DFT-PBE run on CrBS3 (space group R-3c) finished: magnetization M = 0.0 μB per atom
DFT (r2SCAN) run on FeRuO4 (space group Cmmm) finished: atomic volume = 10 A^3/atom
DFT (r2SCAN) run on ScMgSi (space group I4/mmm) finished: magnetization M = 0.0 μB per atom
DFT (r2SCAN) run on CrRu3 (space group P63/mmc) finished: incompressibility = 243 GPa
DFT-PBE run on monoclinic SrBiO3 finished: formation energy = -1.8 eV atom⁻¹
BEEF-vdW run on Cs2PdBr4 (space group P4/mmm), compare: mixture finished: energy of formation ΔEf at the BEEF-vdW level = -1.267 eV atom⁻¹, σ(ΔEf) over the BEEF-vdW ensemble = 0.098 eV atom⁻¹, spread in the energy relative to the mixture of competing phases = 58 meV/atom, fraction of the ensemble in which it is lower in energy than the mixture of competing phases = 80 %
hybrid DFT (HSE06) run on Li2MgHfS4 (space group I-4m2) finished: calculated direct gap Eg^dir = 1.77 eV
DFT (r2SCAN) run on TiCuSiH (space group P4/nmm) finished: formation energy = -0.4 eV atom⁻¹
DFT (r2SCAN) run on BaTiS3 (space group P63mc) finished: atomic volume = 23 A^3/atom [observed: BaTiS3 (P63/mmc): volume = 22.92 Å³/atom (diffraction)]
hybrid DFT (HSE06) run on Cs2HgCl4 (space group I4/mmm) finished: calculated direct gap Eg^dir = 4.07 eV, volumetric mass density = 4.01 g/cm3, formation energy ΔEcp relative to the most competing phases = 17 meV/atom
hybrid DFT (HSE06) run on Mg(OH)2·H2O (space group Cm) finished: calculated direct gap Eg^dir = 5.76 eV
DFT (r2SCAN) run on TlBiO2 (space group C2/c) finished: atomic volume = 22 A^3/atom
vdW-DF-cx run on SrCa2Se2S (space group I4mm) finished: formation energy = -2.1 eV atom⁻¹
DFT (r2SCAN) run on YbZnSi (space group P63/mmc) finished: formation energy = -0.6 eV atom⁻¹
hybrid DFT (HSE06) run on Tb3ScS6 (space group R3) (remark: 4f levels left out) finished: calculated direct gap Eg^dir = 3.38 eV
DFT (r2SCAN) run on Cs3AgPb4 (space group Pmmn) finished: calculated electronic band gap = 0.7 eV
r2SCAN+rVV10 run on IrSeBr (space group R-3), no spin finished: atomic volume = 22 A^3/atom
DFT (r2SCAN) run on ScMnH4 (space group P4/mmm) finished: largest local moment = 3.44 Bohr magnetons, magnetic polarization J = 0.00 T, Fermi-level spin polarization magnitude = 0.0 %, energy change from FM to the most stable non-FM ordering = -132 meV per magnetic atom
DFT (r2SCAN) run on MnPdAs (space group P21/m) finished: volumetric mass density = 8.35 g/cm3, formation energy ΔEcp relative to the most competing phases = 110 meV/atom, energy of cohesion = 3.75 eV atom⁻¹, DOS at the Fermi level = 0.49 per eV per atom
DFT-PBEsol run on W2FeB2 (space group P4/mbm) finished: atomic volume = 10 A^3/atom
DFT-PBE run on EuGdO2Br (space group C2/m) finished: formation energy = -2.9 eV atom⁻¹
r2SCAN+U run on TiV(BO3)2 (space group R-3) finished: atomic volume = 9 A^3/atom
r2SCAN+rVV10 run on HfZr2TaTe2 (space group P4mm) finished: atomic volume = 24 A^3/atom
DFT (r2SCAN) run on LiMgGaH6 (space group P-1) finished: calculated electronic band gap = 3.9 eV